TaW$_2$Mo$_2$ [C2/m] was studied in DFT-LDA (remark: doubtful: it includes the strain energy of another functional's geometry), where its E$_f$ equals -0.06 eV atom⁻¹.

GeCSi14 [Pm] was studied in DFT (PBE), where its E$_f$ equals 0.10 eV atom⁻¹.

Pd$_2$Au$_3$CuSbSi$_3$ [Pm] was studied in DFT (PBE) (remark: doubtful: it includes the strain energy of another functional's geometry), where its E$_f$ equals -0.03 eV atom⁻¹.

An isolated sheet of W$_2$MoTe$_3$SSe$_2$ was studied in revTPSS, where its E$_f$ equals -0.40 eV atom⁻¹.

Within PBE+D3(BJ), NbWSe$_4$ [Cm] is found to have an E$_f$ of -0.71 eV atom⁻¹.

Within DFT (PBE), 4H-SrMnO3 [P63/mmc] (remark: not the ground state) is found to have an E$_f$ of -2.30 eV atom⁻¹.

Within PET-OMat-S (machine-learned potential), a sheet of NbS2 [P63/mmc] (1 layer) (remark: doubtful: it includes the strain energy of another functional's geometry) is found to have an E$_f$ of -1.02 eV atom⁻¹.

Within SevenNet-l3i5 (machine-learned potential), an isolated sheet of Pd$_5$AlI$_2$ [I4/mmm] (1 monolayer) (remark: doubtful: it includes the strain energy of another functional's geometry) is found to have an E$_f$ of -0.47 eV atom⁻¹.

AlB2-type HfB$_2$ was studied in DFT-LDA (remark: doubtful: it includes the strain energy of another functional's geometry), where its E$_f$ equals -1.18 eV atom⁻¹. As measured, HfB2 (P6/mmm) has a formation enthalpy of -319.6 kJ/mol, or -1.104 eV/atom (298 K, vapour pressure).

Sr$_2$PbHfO$_6$ [Fm-3m] was studied in DFT (PBEsol), where its E$_f$ equals -2.60 eV atom⁻¹.

Within PET-MAD-S 1.6 (machine-learned potential), Ba$_4$Y$_2$ScInSe$_{10}$ [Cm] is found to have an E$_f$ of -2.10 eV atom⁻¹.

InGa$_2$AlO$_6$ [Cm] was studied in SevenNet-0 (machine-learned potential), where its E$_f$ equals -2.07 eV atom⁻¹.

Within PBE+D3(BJ), CuPt-ordered InGaSb$_2$ [R3m] (remark: doubtful: it includes the strain energy of another functional's geometry) is found to have an E$_f$ of -0.04 eV atom⁻¹.

A sheet of HfSTe [P3m1] (1 layer) was studied in PBE+D3(BJ), where its E$_f$ equals -1.14 eV atom⁻¹.

A sheet of BiInSb2Te6 [Cm] (1 layer) was studied in PBE+D3(BJ), where its E$_f$ equals -0.09 eV atom⁻¹.

ZrSiO4 [P2] was studied in DFT (PBEsol), where its E$_f$ equals -3.04 eV atom⁻¹. In experiments on ZrSiO4 (phase not stated), the formation enthalpy is -2022.1 kJ/mol (298 K).

Within DFT (PBE), WMoSe$_2$Te$_2$ [Pmn2$_1$] (remark: doubtful: it includes the strain energy of another functional's geometry) is found to have an E$_f$ of -0.28 eV atom⁻¹.

Ga4AlAs5 [R3m] was studied in DFT (PBE), where its E$_f$ equals -0.37 eV atom⁻¹.

BaMg$_4$Y [P-6m2] was studied in WC, where its E$_f$ equals -0.06 eV atom⁻¹.

Fe$_2$GaAs [P2$_1$] was studied in DFT-LDA, where its E$_f$ equals -0.25 eV atom⁻¹.

Within DFT (PBE), a sheet of HfZrSe4 (remark: doubtful: it includes the strain energy of another functional's geometry) is found to have an E$_f$ of -1.34 eV atom⁻¹.

PdNiSi$_2$ [Pmn2$_1$] was studied in DFT (PBE), where its E$_f$ equals -0.48 eV atom⁻¹.

Within DFT (PBE), Ni$_2$AlIn$_5$ [P2/m] is found to have an E$_f$ of 0.09 eV atom⁻¹.

Within PET-OMat-S (machine-learned potential), Hf$_2$ZrW$_2$N$_5$ [Imm2] is found to have an E$_f$ of -1.07 eV atom⁻¹.